compound  symmetry  method  remark  result  experimental value
Rb$_{3}$Ti$_{3}$O(PO$_{4}$)$_{3}$(P$_{2}$O$_{7}$)  Pca2$_{1}$  HSEsol  -  lattice parameter along the a axis 18.247 angstrom; b-axis length 6.269 angstrom; length of lattice vector c 14.738 angstrom  a = 18.297, b = 6.304, c = 14.794 Å (orthorhombic, single crystal, 296.15 K, single-crystal XRD, on the paper's own axes)
monoclinic thallium gallium selenide  -  r2SCAN  -  calculated energy band gap 1.75 eV  band gap 1.93 eV (indirect)
covellite copper(II) sulphide  -  OFR2  -  enthalpy of formation -0.24 eV per atom  formation enthalpy -53.1 kJ/mol (298 K)
NaBO2  R-3c  revPBE+D3  -  cell volume per atom 10.9 Å3/atom  volume 11.08 Å³/atom (diffraction)
B1 hafnium(III) nitride  -  r2SCAN0  -  single-crystal elastic constant C33 640 GPa; single-crystal elastic constant C44 136 GPa; single-crystal elastic constant C66 136 GPa  C44 150 GPa (rock salt)
baghdadite (Ca$_{3}$ZrSi$_{2}$O$_{9}$)  -  r2SCAN+D4  -  lattice parameter along the a axis 7.358 angstrom; b-axis length 10.152 angstrom; length of lattice vector c 10.398 angstrom; lattice parameter β 91.07 degrees  -
rock-salt muriate of potash  Fm$\bar{3}$m  MS2  -  cell volume per atom 31.1 Å3/atom  volume 31.15 Å³/atom (diffraction)
ZnSc$_{2}$S$_{4}$ thiospinel  -  HSE06  -  enthalpy of formation -1.81 eV per atom  -
monocalcium dialuminate  C2/c  MS2  -  enthalpy of formation -3.15 eV per atom  formation enthalpy -4023.8 kJ/mol (298 K)
L21 Pd$_{2}$HfGa  -  optB86b-vdW  -  net spin moment 0.00 Bohr magnetons per atom  -
intermetallic ZrIrSn  P$\bar{6}$2c  PBE  -  enthalpy of formation -0.74 eV per atom  -
O'3-sodium nickel dioxide  C2/m  BLYP  -  calculated smallest direct gap 0.71 eV  -
rock-salt lead monotelluride  Fm$\bar{3}$m  PET-OMat, harmonic, on a structure that the potential relaxed and DFT didn't  negative for an imaginary frequency, though too near zero to be told from a real one; without LO-TO splitting  highest optical phonon frequency at Γ -8 1/cm  highest zone-centre phonon 31.46 cm⁻¹ (rocksalt, 296 K, inelastic neutron scattering)
distorted-rutile niobium(IV) oxide  I4$_{1}$/a  SCAN  -  calculated energy band gap 0.71 eV  band gap 0.88 eV
K$_{4}$Ge(P$_{2}$S$_{6}$)$_{2}$  C2/c  r2SCANh  -  calculated energy band gap 3.24 eV  K4Ge(P2S6)2 (monoclinic): band gap 3.0 eV (single crystal)
anosovite-type tritantalum pentanitride  -  HSE06+D3  the highest polar mode's  TO(Γ) frequency 893 1/cm  -